formula  symmetry  case  functional  remark  result  measured
Sc2Ru2AsP  #174  -  MACE-MPA-0 (machine-learned potential)  -  volume per atom 16 Å³/atom  -
CeCdCuO4  I4mm  +1% uniaxial strain along [110]  SevenNet-0 (machine-learned potential)  -  volume per atom 13 Å³/atom  -
8H-SiC  -  (0001) biaxial strain, ε = +0.8%  PBE  -  ε_zz (z normal to the (0001) plane) -0.159 %  -
GdFeB4  Pbam  -  PBE+U  -  total magnetic moment per atom 1.2 μB/atom  -
MgSnSb2  R3m  -  r²SCAN+D3(BJ)  doubtful: it includes the strain energy of another functional's geometry  enthalpy of formation -0.1 eV per atom  -
MoReS4  -  2D form  PBE  -  unit-cell parameter a 3.143 Å; lattice constant b 5.562 Å; mean nearest-neighbor separation 2.397 Å; thickness excluding van der Waals radii 3.266 Å  -
Hf3SnO8  #38  -  LDA  doubtful: it includes the strain energy of another functional's geometry  enthalpy of formation -3.5 eV per atom  -
Ti4Co5Ni  #123  (110) biaxial strain, ε = -0.5%  PET-OMat-S (machine-learned potential)  -  volume per atom 13 Å³/atom  -
PbSnO3  #99  -  B3LYP  -  calculated smallest direct gap 4.098 eV  PbSnO3 (Fd-3m): band gap 2.8 eV (powder, UV-vis diffuse reflectance)
Zr3Si3N8  #146  (0001) biaxial strain, ε_∥ = +2.4%, ε_⊥ = 0  HSE06@PBE  -  calculated electronic band gap 3.8 eV  -
SrFe2ZrO6  #123  under 4 GPa  PBEsol  -  relative volume variation -2.048 %  -
ZnSnSSe  P3m1  -  PBEsol  -  B_0 25 GPa  -
SnSiO4  #109  -  PBEsol  -  B_0 215 GPa  -
Fe2Pd5Cu3B2  F-43m  -  PBE  -  volume per atom 13 Å³/atom  -
In4P3As  #115  -  SevenNet-l3i5 (machine-learned potential)  -  lowest zone-center optical phonon frequency (negative if imaginary) 57.75 cm^-1  -
MoNbAg2Al4  #25  -  PBE  -  average DOS within approximately ±0.2 eV of the Fermi level 0.603 states/eV per atom  -
WTi2VO8  C222  +3.6% uniaxial strain along [010], other dimensions held  PBE  -  calculated electronic band gap 0.0 eV  -
MoCu3  #187  -  PBEsol  -  enthalpy of formation 0.2 eV per atom  -
W2Mo2Se3Te5  #6  (001) biaxial strain, ε = +1.5%  optB88-vdW  -  calculated electronic band gap 0.0 eV  -
Ga3AlN3P  #156  under +2.25% shear between [0001] and [1-100]  PBEsol  -  calculated electronic band gap 0.0 eV  -
Ru5Pt  #187  (0001) biaxial strain, ε = +0.75%  r²SCAN  -  average DOS within approximately ±0.2 eV of the Fermi level 0.912 states/eV per atom; E_strained − E_unstrained 2.871 meV atom⁻¹; average in-plane stress (σ_xx + σ_yy)/2 (tensile > 0) 4.624 GPa  -
Cd2TiSnO6  #146  (0001) biaxial strain, ε = +1%  r²SCAN  -  unit-cell parameter a 5.442 Å; c-axis length 14.80 Å; theoretical density 6.395 g cm⁻³; mean nearest-neighbor separation 2.037 Å; minimum first-shell distance around Sn 2.043 Å; largest Sn–ligand distance in the first coordination shell 2.133 Å  -
YGa2AlP4  #6  -  HSE06@PBE  -  calculated electronic band gap 1.7 eV  -
FeO  #119  -  LDA  -  volume per atom 10 Å³/atom  FeO (R-3m): volume 10.07 Å³/atom (8 K, diffraction)
Cd2SSe  #115  -  AM05  -  calculated electronic band gap 0.8 eV  -
MnCoPdNi  #25  (001) biaxial strain, ε = +1.5%  PBEsol  -  average DOS within approximately ±0.2 eV of the Fermi level 0.844 states/eV per atom; Fermi-surface average of v_F 2.772 10⁵ m/s; spin polarization P close to the Fermi level -45.97 %; largest on-site spin moment 3.390 μB; E_strained − E_unstrained 5.946 meV atom⁻¹; average in-plane stress (σ_xx + σ_yy)/2 (tensile > 0) 5.195 GPa  -
InCuO  #67  -  MACE-MPA-0 (machine-learned potential)  -  volume per atom 18 Å³/atom  -
w-BN  -  +2.4% strain along [1-100], no Poisson relaxation  HSE06@PBE  -  calculated smallest direct gap 9.411 eV  BN (hexagonal (h-BN), P63/mmc): smallest direct gap 6.45 eV (film, doped, 300 K, photocurrent excitation spectroscopy)
Ba2ZrTiO6  #123  -  LDA  -  volume per atom 13 Å³/atom  -
TaNbMoP3  #156  -  PET-OMat-S (machine-learned potential)  -  stiffness matrix element C44 181.7 GPa; ν_VRH 0.237; polycrystalline longitudinal sound velocity 6.610 km/s; transverse wave speed c_T in a polycrystalline solid 3.881 km/s; θ_D^el 513.5 K  -
Sr2RuSnO6  I4/m  -  optB86b-vdW  -  average DOS within approximately ±0.2 eV of the Fermi level 0.502 states/eV per atom; spin polarization P close to the Fermi level -99.55 %; largest on-site spin moment 1.386 μB  -
AgNiSn  #139  -  PET-OMat-S (machine-learned potential)  -  lowest zone-center optical phonon frequency (negative if imaginary) 66.50 cm^-1  -